Relaxed structures from a DFT study of Cr on B's site in BN (P63/mmc)

They can include metastable forms and reference structures, such as a clean host or a free molecule. Learned potentials proposed many of the starting structures, and made any amorphous part.

A periodic cell (B47CrN48, charge -2, net moment 5 μB), relaxed in HSE06:
96
Lattice="3.7508 -6.4965 6.5286 -7.5016 0 6.5286 -5.001 -8.662 0" pbc="T T T"
N 0.005 -1.453 1.508
B -1.271 -0.702 1.454
B -3.714 -9.388 1.586
B -1.267 -5.057 1.641
N -3.748 -3.58 1.573
N -1.253 -3.61 1.598
B -2.506 -2.879 1.578
B -0.004 -2.876 1.567
N -2.518 -1.453 1.557
B -2.492 -7.248 1.68
N -2.502 -5.774 1.706
B -3.779 -5.033 1.705
N -3.639 -8.017 1.756
N -5.018 -5.632 1.846
Cr -5.229 -7.375 2.777
B -6.263 -7.946 4.797
B -3.746 -12.273 4.907
N -4.997 -11.554 4.917
N -2.497 -11.549 4.904
B -7.495 -10.107 4.932
B -5.004 -10.11 4.943
B -2.501 -10.107 4.914
N -8.75 -9.382 4.912
N -3.748 -9.391 4.94
N -1.247 -9.381 4.887
B -8.753 -7.932 4.943
B -3.74 -7.944 4.898
B -1.243 -7.937 4.885
N -4.987 -7.211 4.932
N -2.488 -7.216 4.908
N 0.007 -7.215 4.874
B -7.507 -5.775 4.949
B -4.998 -5.764 4.905
B -2.495 -5.773 4.9
B 0.007 -5.771 4.883
N -1.244 -5.052 4.893
N 1.254 -5.051 4.881
N -6.254 -5.047 4.945
N -3.742 -5.047 4.921
B -6.25 -3.609 4.906
B -3.746 -3.608 4.904
B -1.246 -3.61 4.905
N -4.998 -2.885 4.894
N -2.497 -2.891 4.914
B -4.997 -1.439 4.9
N -6.252 -9.403 4.963
N -7.518 -7.208 4.964
N -2.595 -14.479 7.791
B -3.754 -13.733 8.007
N -6.252 -12.272 8.141
N -3.758 -12.258 8.085
B -7.493 -11.554 8.139
B -4.99 -11.551 8.119
N -9.968 -10.144 8.066
N -7.489 -10.114 8.132
N -5 -10.099 8.132
N -2.519 -10.059 8.066
B -8.739 -9.391 8.104
B -6.244 -9.386 8.132
B -3.757 -9.363 8.101
B -1.253 -9.371 8.098
N -8.712 -7.95 8.113
N -6.239 -7.941 8.14
N -3.758 -7.922 8.132
N -1.259 -7.928 8.121
B -7.488 -7.222 8.129
B -5.003 -7.21 8.144
B -2.502 -7.213 8.139
B -0.004 -7.212 8.106
N -0.034 -5.772 8.112
B -1.261 -5.054 8.147
B -6.261 -5.049 8.146
N -6.249 -3.613 8.127
N -3.741 -3.622 8.139
B -4.99 -2.903 8.105
B -2.488 -11.513 8.161
N -7.502 -5.776 8.154
N -5.008 -5.771 8.151
N -2.513 -5.774 8.162
B -3.755 -5.057 8.155
B -7.502 -14.431 11.448
N -8.748 -13.71 11.417
B -8.75 -12.272 11.442
N -7.502 -11.544 11.432
B -7.5 -10.103 11.422
B -4.999 -10.102 11.427
N -6.248 -9.38 11.406
N -3.749 -9.381 11.416
B -6.244 -7.936 11.405
B -3.746 -7.936 11.421
N -4.996 -7.217 11.403
N -2.497 -7.215 11.421
N -6.255 -13.708 11.457
B -6.254 -12.267 11.455
N -5.004 -11.543 11.456
B -4.994 -5.77 11.454

A periodic cell (B47CrN48, charge +3), relaxed in DD-RSH-CAM with forces of up to 0.20 eV/Å left:
96
Lattice="3.7508 -6.4965 6.5286 -7.5016 0 6.5286 -5.001 -8.662 0" pbc="T T T"
N -2.487 -5.77 1.647
B -1.219 -5.046 1.603
N -3.747 -3.597 1.62
N -1.246 -3.612 1.597
B -2.487 -2.896 1.602
B 0.011 -2.919 1.602
N -2.509 -1.455 1.617
N 0.001 -1.459 1.643
B -3.728 -9.481 1.678
B -2.406 -7.19 1.68
B -3.68 -4.996 1.673
B -1.265 -0.811 1.664
N -6.331 -7.981 1.827
N -3.674 -7.986 1.844
N -5.006 -5.686 1.839
Cr -5.006 -7.221 2.439
N -4.999 -7.219 4.441
N -6.252 -9.384 4.833
N -3.749 -9.385 4.836
B -6.3 -7.967 4.759
B -3.701 -7.969 4.758
N -7.502 -7.219 4.834
N -2.499 -7.219 4.831
B -5.002 -5.717 4.753
N -6.251 -5.051 4.824
N -3.75 -5.051 4.825
B -3.749 -12.273 4.913
N -2.499 -11.55 4.929
N -5.002 -11.548 4.896
B -7.513 -10.111 4.89
B -5.001 -10.116 4.86
B -2.487 -10.115 4.897
N -8.753 -9.383 4.899
N -1.248 -9.385 4.904
B -8.765 -7.944 4.895
B -1.236 -7.946 4.89
N 0.002 -7.219 4.911
B -7.511 -5.769 4.856
B -2.491 -5.769 4.855
B 0.002 -5.776 4.906
N -1.252 -5.052 4.89
N 1.249 -5.052 4.929
B -6.255 -3.594 4.885
B -3.753 -3.596 4.885
B -1.252 -3.609 4.897
N -5.002 -2.885 4.89
N -2.502 -2.886 4.896
B -5.007 -1.44 4.907
N -6.264 -12.267 8.139
B -7.513 -11.549 8.141
B -5.04 -11.527 8.137
N -7.505 -10.105 8.139
N -5.011 -10.096 8.128
B -6.258 -9.375 8.133
B -3.777 -9.359 8.134
B -1.256 -9.366 8.146
N -6.246 -7.937 8.121
N -3.757 -7.931 8.121
N -1.254 -7.938 8.138
B -7.473 -7.211 8.137
B -5.002 -7.21 8.136
B -2.512 -7.211 8.136
B -0.017 -7.221 8.145
N -7.495 -5.775 8.127
N -5.002 -5.774 8.128
N -2.511 -5.776 8.135
B -6.242 -5.059 8.133
B -3.757 -5.056 8.139
B -1.285 -5.042 8.142
N -6.248 -3.617 8.133
N -3.752 -3.616 8.139
B -4.993 -2.916 8.143
B -3.849 -13.68 8.198
N -3.772 -12.259 8.172
B -2.581 -11.482 8.201
N -9.991 -10.124 8.163
N -2.515 -10.085 8.151
B -8.735 -9.394 8.156
N -8.73 -7.941 8.159
N -0.026 -5.773 8.155
B -7.506 -14.437 11.448
B -6.252 -12.271 11.441
N -4.998 -11.55 11.425
B -7.495 -10.109 11.441
B -5.001 -10.103 11.432
N -6.249 -9.384 11.444
N -3.751 -9.382 11.436
B -6.248 -7.941 11.443
B -3.753 -7.938 11.444
B -5.001 -5.774 11.45
N -8.752 -13.715 11.463
N -6.252 -13.715 11.454
B -8.749 -12.275 11.451
N -7.5 -11.551 11.459
N -5.001 -7.216 11.459
N -2.502 -7.217 11.454

A periodic cell (B47CrN48, charge +3), relaxed in DD-RSH-CAM with forces of up to 0.14 eV/Å left:
96
Lattice="3.7508 -6.4965 6.5286 -7.5016 0 6.5286 -5.001 -8.662 0" pbc="T T T"
B -3.722 -9.466 1.603
B -2.418 -7.204 1.607
N -2.495 -5.775 1.595
B -3.7 -5.003 1.592
B -1.228 -5.049 1.584
N -3.745 -3.597 1.571
N -1.248 -3.613 1.579
B -2.489 -2.894 1.568
B 0.007 -2.911 1.583
N -2.508 -1.455 1.566
N 0.002 -1.452 1.589
B -1.267 -0.792 1.582
N -6.343 -7.986 1.754
N -3.657 -7.996 1.78
N -5.009 -5.671 1.766
Cr -5.01 -7.217 2.689
N -5.001 -7.22 4.743
B -3.75 -12.275 4.907
N -2.5 -11.553 4.918
N -5.001 -11.548 4.905
B -7.514 -10.112 4.908
B -5 -10.117 4.914
B -2.487 -10.117 4.911
N -8.754 -9.383 4.9
N -6.253 -9.387 4.907
N -3.747 -9.387 4.907
N -1.248 -9.385 4.901
B -6.293 -7.964 4.921
B -3.708 -7.964 4.917
B -8.767 -7.944 4.907
B -1.233 -7.946 4.902
N -7.505 -7.217 4.901
N -2.494 -7.219 4.899
N 0.003 -7.216 4.899
B -7.513 -5.767 4.903
B -2.491 -5.769 4.906
B 0.004 -5.774 4.9
B -5.001 -5.727 4.915
N -1.251 -5.053 4.898
N 1.252 -5.053 4.913
N -6.253 -5.049 4.893
N -3.749 -5.048 4.896
B -6.257 -3.593 4.895
B -3.751 -3.594 4.902
B -1.25 -3.61 4.902
N -5.003 -2.886 4.888
N -2.499 -2.887 4.898
B -5.006 -1.442 4.893
B -3.836 -13.691 8.12
N -6.262 -12.268 8.134
N -3.765 -12.263 8.124
B -7.511 -11.55 8.141
B -5.033 -11.532 8.124
B -2.564 -11.486 8.124
N -9.988 -10.131 8.12
N -7.502 -10.105 8.136
N -5.01 -10.099 8.128
N -2.519 -10.079 8.11
B -8.735 -9.395 8.128
B -6.256 -9.376 8.136
B -3.778 -9.357 8.125
B -1.256 -9.369 8.11
N -8.724 -7.942 8.118
N -6.243 -7.937 8.125
N -3.756 -7.928 8.123
N -1.252 -7.939 8.117
B -7.473 -7.211 8.127
B -5.001 -7.209 8.141
B -2.509 -7.211 8.131
B -0.016 -7.22 8.107
N -7.499 -5.774 8.124
N -5.007 -5.773 8.134
N -2.513 -5.776 8.136
N -0.031 -5.772 8.11
B -6.247 -5.055 8.136
B -3.759 -5.057 8.144
B -1.286 -5.043 8.128
N -6.252 -3.613 8.128
N -3.749 -3.619 8.142
B -4.992 -2.919 8.132
B -7.506 -14.437 11.431
N -8.752 -13.715 11.446
N -6.254 -13.714 11.441
B -8.749 -12.275 11.436
B -6.254 -12.27 11.428
N -7.501 -11.55 11.439
N -5.001 -11.549 11.424
B -7.496 -10.107 11.422
B -5.002 -10.103 11.416
N -6.25 -9.384 11.418
N -3.753 -9.381 11.419
B -6.248 -7.941 11.42
B -3.752 -7.938 11.421
N -5 -7.218 11.435
N -2.5 -7.218 11.432
B -4.998 -5.777 11.433

A periodic cell (B47CrN48, charge +2, net moment 1 μB), relaxed in DD-RSH-CAM:
96
Lattice="3.7508 -6.4965 6.5286 -7.5016 0 6.5286 -5.001 -8.662 0" pbc="T T T"
B -2.439 -7.214 1.623
N -2.49 -5.769 1.612
B -3.695 -5.008 1.636
B -1.228 -5.046 1.594
N -3.745 -3.599 1.588
N -1.247 -3.607 1.599
B -2.491 -2.886 1.58
B 0.009 -2.897 1.622
N -2.514 -1.457 1.578
B -1.275 -0.763 1.639
B -3.717 -9.434 1.656
N -6.353 -7.985 1.745
N 0.002 -1.441 1.659
N -3.649 -7.99 1.766
N -5.007 -5.675 1.838
Cr -5.005 -7.311 2.623
N -5.001 -7.22 4.663
B -3.748 -12.273 4.91
N -5.001 -11.549 4.909
N -2.497 -11.549 4.922
B -7.513 -10.109 4.911
B -5.001 -10.116 4.913
B -2.489 -10.113 4.915
N -8.754 -9.383 4.903
N -6.252 -9.383 4.907
N -3.749 -9.384 4.91
N -1.247 -9.384 4.91
B -6.293 -7.961 4.885
B -3.71 -7.962 4.882
B -8.765 -7.943 4.913
B -1.237 -7.944 4.908
N -7.504 -7.216 4.906
N -2.498 -7.217 4.905
N 0.002 -7.218 4.9
B -7.511 -5.767 4.9
B -2.491 -5.769 4.9
B 0.003 -5.775 4.901
B -5.002 -5.73 4.862
N -3.751 -5.05 4.88
N -1.25 -5.051 4.898
N 1.25 -5.05 4.909
N -6.252 -5.049 4.879
B -6.255 -3.594 4.895
B -3.752 -3.596 4.899
B -1.252 -3.607 4.904
N -5.001 -2.884 4.888
N -2.502 -2.885 4.901
B -5.007 -1.438 4.898
B -3.815 -13.707 8.146
N -6.262 -12.27 8.133
N -3.766 -12.262 8.149
B -7.508 -11.55 8.137
B -5.028 -11.538 8.133
N -9.984 -10.128 8.131
N -7.5 -10.107 8.134
N -5.009 -10.101 8.133
N -2.517 -10.084 8.132
B -8.739 -9.392 8.127
B -6.258 -9.38 8.133
B -3.776 -9.365 8.13
B -1.255 -9.37 8.125
N -8.725 -7.941 8.112
N -6.242 -7.938 8.117
N -3.755 -7.933 8.121
N -1.258 -7.943 8.119
B -7.479 -7.216 8.118
B -5 -7.21 8.136
B -2.509 -7.213 8.127
B -0.013 -7.222 8.109
N -7.496 -5.775 8.123
N -5.006 -5.773 8.126
N -2.512 -5.777 8.128
N -0.03 -5.776 8.107
B -6.249 -5.051 8.135
B -3.757 -5.056 8.137
B -1.277 -5.048 8.121
N -6.249 -3.609 8.144
N -3.748 -3.618 8.137
B -4.99 -2.906 8.136
B -2.567 -11.494 8.176
B -7.506 -14.436 11.431
N -8.752 -13.714 11.434
N -6.252 -13.714 11.441
B -8.749 -12.275 11.433
B -6.253 -12.271 11.433
N -7.5 -11.549 11.442
N -5 -11.547 11.428
B -7.495 -10.107 11.429
B -5.001 -10.101 11.423
N -6.249 -9.383 11.424
N -3.75 -9.38 11.423
B -6.247 -7.939 11.425
B -3.753 -7.935 11.424
N -5 -7.215 11.429
N -2.502 -7.216 11.428
B -5 -5.773 11.431

A periodic cell (B47CrN48, charge +1, net moment 2 μB), relaxed in DD-RSH-CAM:
96
Lattice="3.7508 -6.4965 6.5286 -7.5016 0 6.5286 -5.001 -8.662 0" pbc="T T T"
B -1.244 -5.051 1.613
N -3.749 -3.587 1.563
N -1.25 -3.61 1.595
B -2.5 -2.888 1.562
B 0.002 -2.895 1.614
N -2.519 -1.457 1.561
B -3.719 -9.432 1.667
B -2.445 -7.222 1.667
N -2.498 -5.774 1.656
B -3.731 -5.011 1.653
N 0.001 -1.447 1.656
B -1.276 -0.761 1.651
N -6.366 -8 1.794
N -3.637 -8.007 1.808
N -5.007 -5.645 1.799
Cr -5.005 -7.218 2.594
N -5.001 -7.219 4.652
B -3.749 -12.274 4.903
N -2.499 -11.551 4.907
N -5.001 -11.548 4.906
B -7.512 -10.11 4.909
B -5.001 -10.114 4.912
B -2.489 -10.114 4.91
N -8.754 -9.383 4.899
N -6.253 -9.385 4.91
N -3.748 -9.386 4.91
N -1.246 -9.386 4.895
B -6.287 -7.96 4.872
B -3.714 -7.962 4.869
B -8.765 -7.944 4.91
B -1.237 -7.946 4.9
N -7.504 -7.219 4.91
N -2.497 -7.219 4.904
N 0.002 -7.218 4.888
B -7.509 -5.77 4.908
B -2.493 -5.771 4.905
B 0.003 -5.775 4.894
B -5.002 -5.733 4.868
N -3.75 -5.05 4.905
N -1.251 -5.052 4.899
N 1.25 -5.052 4.897
N -6.252 -5.05 4.906
B -6.254 -3.596 4.903
B -3.753 -3.598 4.907
B -1.251 -3.609 4.904
N -5.002 -2.885 4.895
N -2.502 -2.886 4.903
B -5.007 -1.44 4.893
N -6.257 -12.27 8.134
B -7.502 -11.551 8.13
B -5.013 -11.543 8.148
N -9.98 -10.133 8.122
N -7.495 -10.11 8.126
N -5.005 -10.102 8.126
N -2.519 -10.074 8.104
B -8.737 -9.393 8.124
B -6.251 -9.384 8.122
B -3.766 -9.365 8.107
B -1.257 -9.37 8.096
N -8.718 -7.947 8.119
N -6.243 -7.94 8.106
N -3.759 -7.928 8.096
N -1.261 -7.934 8.092
B -7.482 -7.216 8.117
B -5.003 -7.211 8.12
B -2.508 -7.213 8.103
B -0.015 -7.219 8.096
N -7.5 -5.774 8.129
N -5.007 -5.772 8.114
N -2.515 -5.775 8.111
N -0.037 -5.776 8.108
B -6.254 -5.051 8.129
B -3.757 -5.055 8.122
B -1.275 -5.049 8.116
N -6.251 -3.612 8.134
N -3.747 -3.617 8.124
B -4.992 -2.906 8.124
B -3.81 -13.714 8.188
N -3.76 -12.267 8.19
B -2.531 -11.499 8.189
B -7.506 -14.436 11.421
N -8.752 -13.715 11.419
N -6.253 -13.715 11.433
B -8.749 -12.275 11.425
B -6.253 -12.272 11.428
N -7.5 -11.551 11.425
N -4.999 -11.55 11.43
B -7.496 -10.109 11.418
B -5.001 -10.104 11.419
N -6.249 -9.384 11.411
N -3.751 -9.382 11.42
B -6.248 -7.941 11.412
B -3.752 -7.937 11.415
N -5.001 -7.217 11.414
N -2.502 -7.217 11.419
B -5 -5.774 11.418

A periodic cell (B47CrN48, net moment 3 μB), relaxed in DD-RSH-CAM with forces of up to 0.24 eV/Å left:
96
Lattice="3.7508 -6.4965 6.5286 -7.5016 0 6.5286 -5.001 -8.662 0" pbc="T T T"
N -3.749 -3.586 1.527
B -2.506 -2.886 1.53
N -2.521 -1.459 1.504
B -3.716 -9.405 1.608
N -6.363 -7.998 1.647
B -2.465 -7.236 1.625
N -2.499 -5.774 1.636
B -1.253 -5.053 1.608
B -3.755 -5.02 1.618
N -1.252 -3.609 1.579
B -0.001 -2.885 1.597
N 0 -1.445 1.608
B -1.282 -0.737 1.565
N -3.639 -8.006 1.719
N -5.008 -5.646 1.739
Cr -5.025 -7.241 2.636
B -3.748 -12.274 4.898
N -5 -11.549 4.911
N -2.499 -11.549 4.895
B -7.508 -10.108 4.919
B -5 -10.113 4.947
B -2.494 -10.111 4.916
N -8.752 -9.383 4.901
N -1.249 -9.384 4.893
B -8.76 -7.942 4.918
B -1.243 -7.943 4.906
N -5.001 -7.217 4.936
N 0.001 -7.219 4.878
B -7.509 -5.77 4.948
B -2.494 -5.77 4.943
B 0.004 -5.775 4.887
N -1.249 -5.052 4.904
N 1.251 -5.053 4.881
B -6.253 -3.601 4.916
B -3.751 -3.602 4.92
B -1.25 -3.608 4.905
N -5.001 -2.886 4.902
N -2.501 -2.886 4.906
B -5.004 -1.441 4.89
N -6.251 -9.384 4.958
N -3.75 -9.385 4.958
B -6.274 -7.951 4.999
B -3.728 -7.952 4.99
N -7.503 -7.217 4.959
N -2.498 -7.217 4.954
B -5.001 -5.748 4.993
N -6.253 -5.05 4.963
N -3.749 -5.05 4.962
B -3.791 -13.728 8.111
N -6.256 -12.271 8.13
B -7.499 -11.552 8.132
B -5.002 -11.549 8.141
B -2.508 -11.509 8.148
N -9.978 -10.135 8.085
N -7.492 -10.111 8.127
N -5.004 -10.102 8.135
N -2.52 -10.072 8.079
B -8.738 -9.392 8.105
B -6.248 -9.385 8.135
B -3.761 -9.368 8.11
B -1.257 -9.372 8.071
N -8.715 -7.946 8.095
N -6.241 -7.939 8.128
N -3.759 -7.928 8.117
N -1.263 -7.933 8.076
B -7.485 -7.219 8.123
B -5.001 -7.211 8.139
B -2.507 -7.214 8.108
B -0.014 -7.219 8.055
N -7.499 -5.775 8.138
N -5.006 -5.771 8.137
N -2.514 -5.774 8.12
N -0.041 -5.776 8.06
B -3.755 -5.055 8.137
B -1.27 -5.052 8.104
B -6.256 -5.049 8.142
N -6.25 -3.611 8.134
N -3.746 -3.619 8.13
B -4.99 -2.901 8.116
N -3.759 -12.267 8.156
B -7.505 -14.436 11.416
N -8.751 -13.715 11.398
N -6.251 -13.715 11.423
B -8.751 -12.275 11.418
B -6.254 -12.272 11.424
N -7.501 -11.55 11.41
N -5.001 -11.549 11.435
B -7.5 -10.108 11.409
B -5.002 -10.104 11.416
N -6.251 -9.384 11.398
N -3.75 -9.383 11.415
B -6.248 -7.94 11.399
B -3.751 -7.938 11.405
N -5 -7.218 11.395
N -2.5 -7.218 11.406
B -4.998 -5.774 11.409

A periodic cell (B47CrN48, charge -1, net moment 2 μB), relaxed in DD-RSH-CAM:
96
Lattice="3.7508 -6.4965 6.5286 -7.5016 0 6.5286 -5.001 -8.662 0" pbc="T T T"
B -1.283 -0.729 1.425
N -2.523 -1.463 1.472
N -3.751 -3.59 1.606
N -1.25 -3.609 1.604
B -2.507 -2.889 1.561
B -0.002 -2.877 1.597
N 0 -1.438 1.575
B -3.712 -9.396 1.673
B -1.259 -5.055 1.665
B -2.478 -7.24 1.774
N -2.5 -5.775 1.763
B -3.764 -5.03 1.772
N -3.635 -8.02 1.929
N -5.018 -5.637 1.94
Cr -5.233 -7.358 2.653
B -6.254 -7.942 4.671
B -3.749 -12.274 4.901
N -4.998 -11.553 4.917
N -2.5 -11.549 4.902
B -7.494 -10.104 4.894
B -5.007 -10.109 4.923
B -2.501 -10.107 4.918
N -8.751 -9.381 4.872
N -6.248 -9.401 4.889
N -3.748 -9.382 4.937
N -1.249 -9.383 4.907
B -8.752 -7.931 4.891
B -3.726 -7.938 4.95
B -1.241 -7.94 4.919
N -7.516 -7.205 4.886
N -4.968 -7.198 4.88
N 0.006 -7.218 4.886
B -7.511 -5.778 4.926
B -2.49 -5.77 4.949
B 0.005 -5.774 4.892
N -6.25 -5.051 4.942
N -1.244 -5.051 4.914
N 1.252 -5.053 4.876
B -6.25 -3.609 4.915
B -3.747 -3.601 4.932
B -1.248 -3.608 4.914
N -5 -2.885 4.908
N -2.498 -2.888 4.917
B -4.998 -1.439 4.886
N -2.484 -7.214 4.967
B -4.987 -5.753 4.954
N -3.737 -5.042 4.973
N -2.599 -14.488 7.828
B -3.779 -13.734 7.959
B -0.011 -7.218 8.026
N -0.039 -5.776 8.008
N -6.249 -12.269 8.112
N -3.749 -12.272 8.113
B -4.99 -11.552 8.12
B -7.493 -11.55 8.123
N -9.972 -10.131 8.106
N -7.486 -10.109 8.132
N -4.997 -10.103 8.132
N -2.514 -10.068 8.104
B -8.733 -9.388 8.134
B -6.241 -9.382 8.129
B -3.755 -9.366 8.109
B -1.253 -9.37 8.112
N -6.239 -7.938 8.137
N -3.757 -7.926 8.117
N -1.261 -7.93 8.087
B -7.487 -7.218 8.145
B -5.002 -7.208 8.133
B -2.506 -7.211 8.109
N -5.006 -5.767 8.138
N -2.511 -5.771 8.121
B -3.754 -5.052 8.133
B -1.265 -5.05 8.086
B -6.257 -5.046 8.149
N -6.249 -3.606 8.142
N -3.742 -3.615 8.126
B -4.989 -2.896 8.117
B -2.495 -11.51 8.21
N -8.718 -7.946 8.159
N -7.5 -5.772 8.166
B -7.506 -14.435 11.418
N -8.753 -13.714 11.397
N -6.258 -13.713 11.43
B -8.754 -12.274 11.425
B -6.256 -12.272 11.437
N -7.505 -11.549 11.425
N -5.007 -11.545 11.448
B -7.503 -10.107 11.425
B -5.002 -10.105 11.428
N -6.252 -9.385 11.41
N -3.75 -9.384 11.421
B -6.247 -7.941 11.405
B -3.749 -7.94 11.408
N -4.999 -7.221 11.391
N -2.501 -7.218 11.406
B -4.998 -5.775 11.42

A periodic cell (B47CrN48, charge -1, net moment 4 μB), relaxed in DD-RSH-CAM with forces of up to 0.14 eV/Å left:
96
Lattice="3.7508 -6.4965 6.5286 -7.5016 0 6.5286 -5.001 -8.662 0" pbc="T T T"
B -1.299 -0.719 1.416
N -3.621 -7.998 1.48
N -2.536 -1.465 1.489
N -0.001 -1.433 1.497
B -2.466 -7.241 1.575
B -1.263 -5.05 1.634
N -3.756 -3.589 1.598
N -1.253 -3.603 1.596
B -2.515 -2.888 1.555
B -0.005 -2.867 1.569
N -2.5 -5.773 1.682
B -3.772 -5.031 1.763
N -5.009 -5.633 2.023
Cr -5.052 -7.421 2.673
B -3.748 -12.273 4.893
N -4.999 -11.545 4.892
N -2.5 -11.548 4.896
B -7.506 -10.104 4.887
B -4.999 -10.106 4.904
B -2.494 -10.109 4.902
N -8.752 -9.382 4.89
N -6.251 -9.379 4.894
N -3.748 -9.382 4.911
N -1.248 -9.382 4.893
B -8.76 -7.938 4.919
B -6.267 -7.938 4.93
B -3.732 -7.939 4.937
B -1.243 -7.939 4.901
N -5 -7.212 4.933
N -2.492 -7.214 4.939
N 0.004 -7.216 4.88
B -2.495 -5.769 4.931
B 0.004 -5.772 4.886
N 1.251 -5.051 4.878
N -1.248 -5.049 4.899
B -6.253 -3.605 4.923
B -3.75 -3.603 4.916
B -1.247 -3.606 4.892
N -5 -2.887 4.903
N -2.498 -2.884 4.892
B -5.004 -1.442 4.892
N -7.509 -7.214 4.958
B -7.507 -5.77 4.955
B -5 -5.749 4.957
N -6.254 -5.048 4.972
N -3.746 -5.047 4.962
N -2.631 -14.489 7.89
B -3.785 -13.737 8.046
N -9.965 -10.136 8.041
B -11.204 -9.381 7.994
N -6.254 -12.27 8.148
B -7.494 -11.552 8.142
N -7.483 -10.111 8.131
N -2.518 -10.077 8.133
B -8.729 -9.389 8.087
B -6.239 -9.385 8.148
B -3.754 -9.371 8.137
B -1.26 -9.376 8.131
N -8.697 -7.946 8.099
N -6.233 -7.938 8.147
N -3.76 -7.928 8.141
N -1.27 -7.934 8.119
B -7.478 -7.215 8.137
B -2.51 -7.213 8.143
B -0.022 -7.218 8.071
N -0.053 -5.777 8.091
B -1.274 -5.052 8.141
B -6.26 -5.04 8.149
N -6.251 -3.601 8.127
N -3.744 -3.616 8.143
B -4.988 -2.895 8.104
N -3.756 -12.268 8.176
B -4.99 -11.554 8.16
N -4.998 -10.103 8.156
B -4.999 -7.206 8.156
N -7.499 -5.769 8.152
N -5.009 -5.765 8.155
N -2.52 -5.773 8.157
B -3.758 -5.052 8.158
B -2.489 -11.525 8.276
B -7.506 -14.436 11.442
N -8.75 -13.713 11.409
N -6.253 -13.713 11.435
B -8.752 -12.276 11.43
B -6.254 -12.271 11.443
N -7.502 -11.55 11.428
B -7.501 -10.109 11.423
B -5.003 -10.104 11.431
N -6.252 -9.384 11.409
N -3.751 -9.384 11.425
B -6.247 -7.94 11.408
B -3.751 -7.939 11.417
N -5 -7.219 11.402
N -2.5 -7.22 11.414
B -4.996 -5.772 11.433
N -5.002 -11.547 11.452

A periodic cell (B47CrN48, charge -2, net moment 3 μB), relaxed in DD-RSH-CAM:
96
Lattice="3.7508 -6.4965 6.5286 -7.5016 0 6.5286 -5.001 -8.662 0" pbc="T T T"
B -1.295 -0.711 1.375
B -3.705 -9.382 1.544
N -2.531 -1.461 1.499
N -0.002 -1.434 1.499
B -1.262 -5.052 1.648
N -3.754 -3.589 1.614
N -1.252 -3.604 1.6
B -2.512 -2.885 1.572
B -0.006 -2.866 1.571
N -3.626 -8.007 1.676
B -2.474 -7.244 1.664
N -2.497 -5.771 1.721
B -3.775 -5.036 1.771
N -5.018 -5.638 1.974
Cr -5.216 -7.419 2.669
B -6.267 -7.932 4.56
B -3.749 -12.272 4.907
N -4.996 -11.554 4.923
N -2.5 -11.547 4.901
B -7.486 -10.103 4.913
B -5.017 -10.104 4.919
B -2.505 -10.103 4.904
N -8.75 -9.382 4.892
N -6.251 -9.404 4.897
N -3.75 -9.38 4.906
N -1.249 -9.381 4.901
B -8.749 -7.926 4.927
B -3.738 -7.929 4.926
B -1.242 -7.937 4.91
N -7.528 -7.203 4.929
N -4.975 -7.2 4.891
N 0.008 -7.217 4.888
B -4.989 -5.765 4.943
B -2.49 -5.77 4.942
B 0.008 -5.772 4.894
N -6.251 -5.052 4.949
N -1.241 -5.052 4.916
N 1.254 -5.052 4.878
B -6.248 -3.615 4.92
B -3.744 -3.606 4.938
B -1.245 -3.608 4.922
N -4.998 -2.887 4.914
N -2.496 -2.892 4.934
B -4.992 -1.439 4.901
N -2.482 -7.212 4.95
B -7.512 -5.787 4.95
N -3.737 -5.045 4.972
N -2.617 -14.488 7.709
B -3.765 -13.746 7.99
N -6.25 -12.272 8.144
N -3.753 -12.269 8.116
B -7.49 -11.551 8.138
B -4.986 -11.555 8.136
N -9.965 -10.138 8.063
N -7.483 -10.111 8.133
N -4.996 -10.102 8.147
N -2.517 -10.07 8.119
B -8.73 -9.388 8.104
B -6.239 -9.384 8.133
B -3.755 -9.368 8.124
B -1.257 -9.373 8.134
N -8.702 -7.947 8.124
N -6.236 -7.939 8.146
N -3.759 -7.925 8.137
N -1.267 -7.931 8.126
B -7.481 -7.216 8.13
B -5.003 -7.209 8.142
B -2.509 -7.211 8.143
B -0.016 -7.217 8.082
N -5.006 -5.767 8.149
N -0.041 -5.777 8.095
B -1.263 -5.054 8.145
B -6.258 -5.042 8.146
N -6.252 -3.603 8.13
N -3.741 -3.616 8.14
B -4.988 -2.897 8.106
B -2.491 -11.52 8.235
N -7.497 -5.769 8.156
N -2.515 -5.771 8.161
B -3.756 -5.051 8.154
B -7.505 -14.432 11.449
N -8.751 -13.712 11.412
B -8.754 -12.273 11.438
N -7.506 -11.545 11.441
B -7.502 -10.105 11.433
B -5.001 -10.106 11.443
N -6.251 -9.382 11.42
N -3.749 -9.385 11.429
B -6.244 -7.939 11.411
B -3.746 -7.94 11.421
N -4.996 -7.221 11.4
N -2.499 -7.218 11.422
N -6.261 -13.709 11.463
B -6.256 -12.27 11.465
N -5.009 -11.542 11.476
B -4.996 -5.773 11.451
